Calculated properties

## GaSb [Pm-3m, #221]
r2SCAN results
density of states within about 0.2 eV of the Fermi energy: 0.518 states/eV per atom
average band velocity magnitude at E_F: 12.70 10⁵ m/s

## YAlO3 [Imma, #74], uniaxial [001] strain of +1.5%
PBEsol results
ε_s: 23.4
experiment: unstrained YAlO3 (Pnma): static permittivity = 16 (300 K, at 10 GHz)

## TiAsCl [P3m1]
LDA results
remark: doubtful
ε_s: 44.3

## LaTaN2O [Fmmm], +2% uniaxial strain along [010]
r2SCAN results
remark: doubtful
reciprocal of the direction-averaged inverse hole effective mass: 1.987 m0

## MoGeSi [I4mm, #107], +3% biaxial strain parallel to (001), zero out-of-plane strain
LDA results
remark: doubtful
density of states within about 0.2 eV of the Fermi energy: 0.152 states/eV per atom

## MoSi4C5 [P3m1, #156], uniaxial [11-20] strain of +1.6%
PBEsol results
density of states within about 0.2 eV of the Fermi energy: 0.162 states/eV per atom
strain energy E_s: 2.892 meV/atom
uniaxial stress (tension positive): 5.867 GPa

## Zr2TiGeO8 [Cm, #8], -3.6% biaxial strain parallel to (010), zero out-of-plane strain
LDA results
remark: doubtful
reciprocal of the direction-averaged inverse hole effective mass: 4.884 m0

## LiRhAl2 [Fm-3m, #225], +1% isotropic strain within the (001) plane
PBEsol results
remark: without LO-TO splitting
maximum zone-center phonon frequency (no LO-TO splitting): 453 cm-1

## Ba2ZrRuO6 [Fm-3m, #225], at 1.5 gigapascals
PBEsol results
magnetic moment per atom: 0.20 μB/atom

## CrMoB8 [C2/m]
PET-OMat-S (machine-learned potential) results
isotropic shear modulus μ (Hill approximation): 229.4 GPa
Young's modulus E in the Hill approximation: 530.0 GPa
Poisson's ratio (Voigt–Reuss–Hill average): 0.155
polycrystalline longitudinal sound velocity: 10.76 km s⁻¹
aggregate shear-wave velocity V_S: 6.876 km s⁻¹
Debye characteristic temperature from elastic data: 1124 K

## layered LiTiO2 [R-3m]
PBEsol results
D_calc: 4.069 g/cm3
⟨d_NN⟩: 2.055 Å
unit-cell edge length a: 2.878 Å
unit-cell edge length c: 14.81 Å
mean distance d_avg of the 6 nearest atoms from the Ti site: 2.040 Å
experiment: LiTiO2 (Fm-3m): density = 3.8 g/cm³ (powder, cubic, disordered Li and Ti)

## alpha-GeTe [R3m, #160], +2.25% isotropic strain within the (0001) plane
r2SCAN+SOC results
theoretical band gap: 0.64 eV
experiment: unstrained GeTe (R3m): optical gap = 0.5 eV

## Y2O3 [P-3m1], on the lattice of La2O3
PBEsol results
remark: without LO-TO splitting
maximum zone-center phonon frequency (no LO-TO splitting): 419 cm-1
experiment: unstrained Y2O3 (Ia-3): highest zone-centre phonon = 592 cm⁻¹ (powder, Raman)

## Sc2PBr [P4/mmm, #123], at 12 gigapascals
PBEsol results
volume change: -10.19 %

## TiAl3 [P4/mmm, #123]
RPBE+SOC results
density of states within about 0.2 eV of the Fermi energy: 0.781 states/eV per atom
average band velocity magnitude at E_F: 4.016 10⁵ m/s

## Cd3ZnTe2Se2 [Cmm2, #35], +0.5% isotropic strain within the (010) plane
PBE results
conduction-band effective mass: 0.05 m0

## wurtzite BeO, +2.4% isotropic strain within the (10-10) plane
r2SCAN results
remark: without LO-TO splitting
maximum zone-center phonon frequency (no LO-TO splitting): 868 cm-1
experiment: unstrained BeO (bromellite, P63mc): highest zone-centre phonon = 1097 cm⁻¹ (Raman)

## trigonal Te
revPBE+D3(BJ) results
V/N: 30.7 Å³ per atom
experiment: volume = 33.99 Å³/atom (diffraction)

## SrScGeH [P-6m2]
r2SCAN results
V/N: 21.0 Å³ per atom

## hcp Co [P63/mmc, #194], +1% isotropic strain within the (0001) plane
PBEsol results
magnetic moment per atom: 1.59 μB/atom
experiment: unstrained Co (hexagonal, P63/mmc): saturation moment per atom = 1.715 μB (near 0 K)

## marcasite-type RuP2, uniaxial [100] strain of +3%
TPSS results
theoretical lowest direct band-gap energy E_dir: 0.939 eV

## Ga3AlN4 [P-43m, #215], -1% isotropic strain within the (001) plane
r2SCAN+D3(BJ) results
strain energy E_s: 2.153 meV/atom
⟨σ_∥⟩ (tension positive): -2.963 GPa

## Fe2Co2N [P4/mmm], -2.4% biaxial strain in the (001) plane
PBE results
lattice strain perpendicular to the (001) planes: 1.606 %

## MgAs2O6 [P42/mnm]
r2SCAN results
remark: doubtful: it includes the strain energy of another functional's geometry
formation energy per atom: -1.71 eV atom⁻¹